Simulation summary

tetragonal zinc manganese oxide in I41/a | DFT-PBE | magnetic moment: 0.00 μB per atom
monoclinic I5MnTi in P2/c | r2SCAN+U+rVV10 | density ρ: 4.81 g/cm³ | energy relative to competing phases: 123 meV per atom
Li2NdIn in Fm-3m | DFT-r2SCAN | K_0: 43 GPa
orthorhombic tetrasodium silicate in Cmcm | DFT-HSE06 | atomic volume: 12.8 Å^3/atom [experimental value: Na4SiO4 (P-1): volume = 12.71 Å³/atom (diffraction)]
U5O13 in Pbam | r2SCAN+U | calculated VBM–CBM gap: 1.24 eV
orthorhombic H7ScV2 in Cmcm | DFT-r2SCAN | magnetic moment: 0.00 μB per atom
monoclinic As2Ge9Te9 in Cm | DFT-PBEsol | atomic volume: 25.6 Å^3/atom
tetragonal Al4IrNdSi2 in P4/mmm | DFT-PBE | density ρ: 5.69 g/cm³ | energy relative to competing phases: -16 meV per atom | density of states at the Fermi level: 0.27 per eV per atom
CsCoH3 in P63/mmc | DFT-r2SCAN | site magnetic moment (max.): 0.96 μ_B | magnetization: 0.15 T | absolute value of the spin polarization at E_F: 100 % | energy change from FM to the most stable non-FM ordering: 3 meV per magnetic atom
rhombohedral B7H3O9 in R3 | DFT-PBE | density ρ: 0.73 g/cm³ | energy relative to competing phases: 26 meV per atom | E_coh per atom: 5.99 eV per atom
rhombohedral Bi2O4Sr in R-3m | DFT-r2SCAN | density ρ: 6.88 g/cm³ | energy relative to competing phases: 63 meV per atom | E_coh per atom: 4.32 eV per atom [experimental value: Bi2O4Sr (C2/m): density = 7.392 g/cm³ (from XRD lattice parameters)]
hexagonal beryllium polyphosphate in P6222 | DFT-r2SCAN | density ρ: 1.32 g/cm³ | energy relative to competing phases: 40 meV per atom | E_coh per atom: 5.53 eV per atom
K2PdH6 in Fm-3m | DFT-HSE06 | calculated VBM–CBM gap: 4.40 eV
orthorhombic HoPtSi in Pnma | DFT-PBE (remark: 4f moments left out) | magnetic moment: 0.00 μB per atom
FeTiF6 in P-1 | r2SCAN+U | density ρ: 3.36 g/cm³ | energy relative to competing phases: -50 meV per atom
cubic CrF6Tl3 in Fm-3m | r2SCAN+U | density ρ: 7.11 g/cm³ | energy relative to competing phases: 25 meV per atom